Simulation summary

When TaNi2Al5 in I4/mmm, no. 139 is calculated with LDA (VWN), the density of electronic states g(E) within roughly 0.2 eV on either side of the Fermi level is 0.289 states/eV per atom.
We ran r2SCAN+rVV10 on Fe2OTeCl2 in Pmmn (at 1 GPa) (remark: doubtful) and found that its largest on-site spin moment is 3.545 μ_B.
We ran GGA-PBEsol on HfZrSi2C4 in P3m1, no. 156 (+3% isotropic strain within the (0001) plane) and found that its optical absorption threshold at 10 per micron is 1.102 eV, its reflectance at 589 nm is 31.25 %, its n(589 nm) is 3.386, its 589 nm extinction coefficient is 0.681, its n(193 nm) is 2.107 and its 193 nm extinction coefficient is 2.495.
When wurtzite CdS in P6_3mc, no. 186 (-0.5% [1-100] uniaxial strain) is calculated with GGA-PBEsol, the volume is 24.8 A^3/atom. Experimentally, unstrained CdS (P63mc) has a volume of 25.12 Å³/atom (diffraction).
We ran GGA-PBEsol on TaW6Mo in P4/mmm, no. 123 (remark: without LO-TO splitting) and found that its highest phonon wavenumber at q = 0 (without LO–TO splitting) is 236 1/cm.
We ran TM on Zr2HgGa in P4/mmm, no. 123 (at the lattice parameters of Zr2HgAl) and found that its density of electronic states g(E) within roughly 0.2 eV on either side of the Fermi level is 0.728 states/eV per atom and its avg. Fermi velocity vF is 4.023 10⁵ m/s.
We ran PBEsol+DMFT on VSb2S6 in R3, no. 146 and found that its highest long-lived on-site d-electron moment in the paramagnetic (PM) phase is 0.357 μ_B, its largest instantaneous d-shell magnetic moment is 1.862 μ_B and its quasiparticle mass renormalization is 1.183.
When WMoGeSi3 in P4mm (+2.25% biaxial strain in the (001) plane, other dimensions held) is calculated with r²SCAN, the average nearest-neighbor distance is 2.591 Å, the shortest Ge–neighbor distance in the first coordination shell is 2.612 Å and the longest Ge–neighbour distance in the first coordination sphere is 2.741 Å.
When TiPd2 in I4/mmm, no. 139 (P = 20 GPa) is calculated with AM05, the volume is 13.6 A^3/atom.
When NaCuH2S2 in Pm is calculated with r²SCAN, the volume is 16.0 A^3/atom.
When Ba2SrFe3O9 in P-3m1, no. 164 (sheared by +0.75% between the [11-20] and [1-100] axes) is calculated with HISS, the largest on-site spin moment is 3.855 μ_B.
We ran HSE06+D3(BJ) on C6H2F4 in P2_1/c, no. 14 (P = 2 GPa) and found that its volume is 10.1 A^3/atom. Experimentally, C6H2F4 (P21/c) at ambient pressure has a volume of 11.81 Å³/atom (173 K, diffraction).
When Mn2FeGa in P4/mmm, no. 123 is calculated with rMS-RPBEl (remark: doubtful), the volume is 12.4 A^3/atom.
We ran SevenNet-0 (machine-learned potential) on ZrRh2Cu in I4/mmm, no. 139 and found that its formation energy per atom is -0.58 eV per atom.
We ran r²SCAN on Sc4Ir2Mg in R-3m (on the lattice of Sc4Ir2Zn) and found that its average nearest-neighbor distance is 2.722 Å and its average nearest-neighbor distance at the 14-coordinate Mg site is 3.007 Å.
When Mg4RhHg2Ag in R-3m, no. 166 is calculated with SevenNet-0 (machine-learned potential) (remark: without LO-TO splitting), the highest phonon wavenumber at q = 0 (without LO–TO splitting) is 225 1/cm.
We ran PBE0 on CsSbCl6 in R-3m, no. 166 and found that its theoretical Eg is 3.91 eV.
We ran r2SCAN+rVV10 on Sr2ZrSnO6 in Pmm2, no. 25 and found that its CBM effective mass is 0.37 m_0.
When C14H16Cu2N8S4 in P-1 (at 0.5 GPa) is calculated with r2SCAN+D3(BJ), the largest on-site spin moment is 0.510 μ_B.
When CSe2 in Pna21 is calculated with mBEEF (remark: doubtful: it includes the strain energy of another functional's geometry), the formation energy per atom is 0.68 eV per atom.
We ran optB88-vdW on NiPtO4 in P-3m1, no. 164 (-3% [0001] uniaxial strain, lateral dimensions fixed) and found that its theoretical Eg is 0.26 eV.
When RuRh8 in I4/mmm, no. 139 (-1% isotropic strain within the (001) plane) is calculated with PET-OMAD-S (machine-learned potential), the volume is 13.3 A^3/atom.
When Ba4PtNi in C2/m, no. 12 is calculated with GGA-PBEsol, the density of electronic states g(E) within roughly 0.2 eV on either side of the Fermi level is 0.479 states/eV per atom.
We ran PBEsol+DMFT on MgNi2O3 in C2/m and found that its highest long-lived on-site d-electron moment in the paramagnetic (PM) phase is 1.889 μ_B and its largest instantaneous d-shell magnetic moment is 1.917 μ_B.